formula  space group  system  method  remark  result  measured
monoclinic Sr2MnNbO6  C2/m, monoclinic  -  DFT-r2SCAN  -  density 5.56 g/cm³; energy above competing phases -21 meV/atom; cohesive energy 6.00 eV/atom  -
tetragonal Cs3Zn2F7  I4/mmm, tetragonal  -  r2SCAN+rVV10  -  energy of formation -2.86 eV per atom  -
monoclinic PbCu2O2  C2/c, monoclinic  -  DFT-HSE06  -  computed band gap 1.59 eV  band gap 1.7 eV (powder, optical measurement)
Ni2CrO5  I41/amd  -  a study of an altermagnet's splitting in HSE06 (with r2SCAN+U+rVV10's k-mesh correction)  from a coarse k-mesh  mean altermagnetic splitting in HSE06 0.071 eV  -
trigonal Li2Cu5S5  P3m1, trigonal  -  DFT-r2SCAN  -  density 4.29 g/cm³; energy above competing phases 41 meV/atom; cohesive energy 3.66 eV/atom; states at Fermi level 0.67 per eV per atom  -
anti-Ruddlesden–Popper Ca4Bi2O  -  -  DFT-HSE06  -  computed band gap 1.45 eV  -
hexagonal V3AsTe3  P6_3/m, hexagonal  -  DFT-r2SCAN  -  computed least direct gap 0.44 eV  -
hexagonal CuTa3S6  P6_322, hexagonal  -  DFT-r2SCAN  -  net moment 0.00 μB per atom  -
orthorhombic LiFeSiO4  Imma, orthorhombic  -  DFT-r2SCAN  -  largest atomic moment 3.91 μB; magnetisation 0.00 T; lead of parallel spins over the best other order -25 meV per magnetic atom  -
Cs4Cu4S5  Cmmm  -  DFT-r2SCAN  -  volume 26.9 Å³ per atom  -
trigonal KEuPt2P2  P-3m1, trigonal  -  DFT-r2SCAN  -  density 7.96 g/cm³; energy above competing phases 67 meV/atom; cohesive energy 4.51 eV/atom; states at Fermi level 0.77 per eV per atom  -
tetragonal CePd4In3  P4/mmm, tetragonal  -  DFT-PBE  -  net moment 0.10 μB per atom  -
Sm3Pd3Sb4  I-43d  -  DFT-r2SCAN  4f moments left out  net moment 0.00 μB per atom  -
YFeCo3B  P6/mmm  -  DFT-r2SCAN  -  density 7.31 g/cm³; energy above competing phases 74 meV/atom; cohesive energy 5.11 eV/atom; states at Fermi level 0.69 per eV per atom  -
cubic Cs2PtH6  Fm-3m, cubic  -  DFT-r2SCAN  -  energy of formation -0.48 eV per atom  -
FePd2  P-3m1  -  DFT-r2SCAN  -  volume 14.2 Å³ per atom  -
monoclinic Sc2Zr7In  P2_1/m, monoclinic  -  DFT-r2SCAN  -  largest atomic moment 0.38 μB; magnetisation 0.06 T; size of the spin polarisation at Fermi level 6 %; lead of parallel spins over the best other order 2 meV per magnetic atom  -
orthorhombic GdMnC2  Amm2, orthorhombic  double counting: fixed, kelvin: 600  PBEsol+DMFT at 600 K with a fixed double counting, paramagnetic  -  paramagnet's gap by DMFT 0.0 eV; lasting local moment by DMFT 1.9 μB; instantaneous local moment by DMFT 2.58 μB  -
monoclinic K3AuHg2Pb2  C2/m, monoclinic  -  r2SCAN+rVV10  -  bulk modulus 19 GPa  -
hexagonal Pt2TaAl  P6_3/mmc, hexagonal  -  DFT-PBE  -  volume 16.5 Å³ per atom  -
LiLaTi2O6  Pmmm  -  DFT-r2SCAN  -  volume 11.8 Å³ per atom  -
Cs2GeI6  Fm-3m  -  r2SCAN+rVV10  -  net moment 0.00 μB per atom  -
trigonal NaLaEuF6  P3, trigonal  -  DFT-HSE06  -  band gap by HSE06 3.22 eV  -
monoclinic ReSeBr3  C2/m, monoclinic  -  DFT-HSE06  -  computed least direct gap 0.95 eV  -
rhombohedral K4ZnP2  R-3m, rhombohedral  start: HSE06  G0W0 from HSE06  -  least direct gap by G0W0 from HSE06 2.39 eV; excess of the least direct gap over the band gap by G0W0 from HSE06 0.07 eV  -
cubic Ca3Co4Ga4  I-43m, cubic  -  DFT-r2SCAN  -  density 5.25 g/cm³; energy above competing phases 72 meV/atom; cohesive energy 3.61 eV/atom; states at Fermi level 0.29 per eV per atom  -
orthorhombic KBaSb  Pnma, orthorhombic  -  DFT-PBE  -  energy of formation -0.80 eV per atom  -
Fe2VO4  Imma  element: Fe  PBEsol+U+V  -  mean U by linear response 6.79 eV; mean V to the ligands by linear response 1.03 eV; d share of the valence-band top by PBEsol+U+V 35 %  -
orthorhombic RbAuCO3  Pmma, orthorhombic  -  HSE06+D3  -  energy of formation -1.27 eV per atom  -
szomolnokite (FeSO4·H2O)  C2/c  -  r2SCAN+U  -  spin polarisation of a current along its best direction 0.0 %; largest altermagnetic splitting 0.00 eV; mean altermagnetic splitting 0.000 eV; lead of the best altermagnetic order over the best other -3.1 meV per magnetic atom  -
NaGaSi2O6 clinopyroxene  -  -  DFT-PBE  -  net moment 0.00 μB per atom  -
monoclinic RbKGe2Cl6  P2_1, monoclinic  -  r2SCAN+rVV10  -  energy of formation -1.55 eV per atom  -